- polar orthorhombic ZrO2, -1% biaxial strain in the (001) plane: r2SCAN+rVV10 computed band-gap energy 4.41 eV [experimental value: unstrained ZrO2 (phase not stated): band gap = 5.8 eV]
- bcc Fe in Im-3m, no. 229, +3% biaxial strain in the (001) plane, other dimensions held: revTPSS average DOS within approximately ±0.2 eV of the Fermi level 0.997 states/eV per atom, average Fermi velocity 3.776 10⁵ m/s, spin polarization near the Fermi level 33.56 %, largest single-site spin moment (m_max) 2.250 Bohr magnetons, E_strained − E_unstrained 28.87 meV/atom, average in-plane stress (tensile positive) 12.66 GPa [experimental value: unstrained Fe (Im-3m): ordered moment = 2.18 μB (for Fe, net of 3d and 4s parts, neutron diffraction)]
- HfSnTe4 in P-3m1, no. 164: PBE+D3(BJ) average DOS within approximately ±0.2 eV of the Fermi level 0.352 states/eV per atom, G_VRH 14.23 GPa, VRH-averaged elastic modulus E 37.00 GPa, C11 71.27 GPa, C12 22.30 GPa, C13 16.58 GPa
- CoVAs2 in Pmn21: MACE-MPA-0 (machine-learned potential) lowest optical phonon frequency at Γ (imaginary shown as negative) 104.3 cm⁻¹
- zinc-blende ZnSe, +2% uniaxial strain along [111]: RPBE atomic volume 24.8 Å³ per atom [experimental value: unstrained ZnSe (F-43m): volume = 22.55 Å³/atom (diffraction)]
- RbCu4Te3 in P4/mmm, no. 123: PET-MAD-S 1.6 (machine-learned potential) (remark: without LO-TO splitting) highest Γ-point phonon frequency 167 cm⁻¹
- Ta2WMoAl12 in Pmmm, no. 47, +1.5% shear strain between [001] and [010]: PET-OMAD-S (machine-learned potential) E_strained − E_unstrained 0.960 meV/atom, tangential stress 1.357 GPa
- Mn2NiPd in P4/mmm, no. 123: DFT-PBEsol (remark: doubtful: it includes the strain energy of another functional's geometry) ΔH_f -0.18 eV atom⁻¹
- VNbO4 in Cmmm: LAK magnetization M 0.33 μ_B/atom
- AlNiCu in I4mm, no. 107: SCAN average DOS within approximately ±0.2 eV of the Fermi level 0.429 states/eV per atom, average Fermi velocity 6.814 10⁵ m/s
- NbMoSe3Te in P3m1, no. 156: SCAN average DOS within approximately ±0.2 eV of the Fermi level 0.636 states/eV per atom
- Ag3Au5 in I4/mmm, +1% biaxial strain in the (110) plane: DFT-PBEsol atomic volume 16.9 Å³ per atom
- InAl2Sb3 in P3m1, no. 156: SevenNet-l3i5 (machine-learned potential) lowest optical phonon frequency at Γ (imaginary shown as negative) 31.95 cm⁻¹
- HfZr3Se8 in Amm2: DFT-PBE ΔH_f -1.07 eV atom⁻¹
- beta-Si3N4, at 15 GPa: GFN1-xTB (tight binding) average electron effective mass 1.24 mₑ [experimental value: Si3N4 (amorphous): electron mass = 0.5 m_e (film, approximate value)]
- GaS in Fm-3m, no. 225: PBE+D4 atomic volume 17.6 Å³ per atom [experimental value: GaS (P63/mmc): volume = 21.57 Å³/atom (diffraction)]
- B3AlN2P2 in P3m1: DFT-HSE06 computed direct band gap 1.680 eV
- Sc2Ni2SnSe in R3m, no. 160: PET-OMat-S (machine-learned potential) lowest optical phonon frequency at Γ (imaginary shown as negative) 97.33 cm⁻¹
- Mo3InTe3 in P63/m, no. 176, +3% biaxial strain in the (0001) plane: DFT-r2SCAN a-axis lattice constant 9.906 Å, cell parameter along the c axis 4.565 Å, mass per unit volume 6.724 g cm⁻³, mean nearest-neighbour distance 2.880 Å, minimum distance from Mo to its nearest neighbors 2.639 Å, first-shell Mo bond distance (max.) 2.885 Å [experimental value: unstrained Mo3InTe3 (P63/m): a = 9.342 Å]
- Ge4N4OS in Cm: DFT (LDA) computed direct band gap 2.754 eV
- TiPtSi in F-43m, no. 216, -2.4% biaxial strain in the (001) plane, other dimensions held: DFT-PBE E_strained − E_unstrained 23.75 meV/atom, average in-plane stress (tensile positive) -9.746 GPa
- LuTaO4 in P-4m2, at 5 GPa: DFT-PBE lowest optical phonon frequency at Γ (imaginary shown as negative) -152.7 cm⁻¹, mean electronic dielectric constant ε_∞ 5.888, zero-frequency electronic refractive index (directional average) 2.427, n_e − n_o -0.267 [experimental value: LuTaO4 (M'-type fergusonite, P2/a, P2/c) at ambient pressure: electronic permittivity = 4.18 (ceramic, 300 K, infrared reflectivity fit)]
- cubic PbZrO3, at 12 GPa: HSE06@PBE computed direct band gap 3.493 eV
- Ce3SnO8 in C2/m, no. 12: DFT-PBEsol (remark: doubtful) orientationally averaged effective hole mass (harmonic average) 2.339 mₑ
- SnSe, isolated sheet: DFT-PBEsol orientationally averaged effective hole mass (harmonic average) 0.068 mₑ
- PbTe in Fm-3m: DFT (LDA) Debye temperature Θ_D from the average sound velocity 192.1 K [experimental value: Debye temperature = 136 K (from elastic constants, ultrasonic wave velocity)]
- Al2AsSb in R3m, no. 160, +2% uniaxial strain along [11-20]: DFT-PBE lowest optical phonon frequency at Γ (imaginary shown as negative) 59.13 cm⁻¹
- HfSSe, sheet: WC+SOC computed direct band gap 0.597 eV
- orthorhombic Cd2SnO4: DFT-PBE computed direct band gap 0.390 eV
- Ni3Co3Al2 in P-6m2, no. 187: DFT-r2SCAN average DOS within approximately ±0.2 eV of the Fermi level 0.741 states/eV per atom, spin polarization near the Fermi level -61.55 %, largest single-site spin moment (m_max) 1.550 Bohr magnetons
- Mg4ZrSnO8 in P2/m, no. 10, +4.5% biaxial strain in the (001) plane: HSE06@PBE computed band-gap energy 4.66 eV
- HfWO5 in Pmc21, no. 26: DFT-PBEsol mass per unit volume 5.479 g cm⁻³, mean nearest-neighbour distance 1.869 Å, a-axis lattice constant 3.763 Å, unit cell dimension b 6.220 Å, cell parameter along the c axis 11.46 Å, ⟨d_NN⟩ (Hf site, 5-fold coordination) 2.020 Å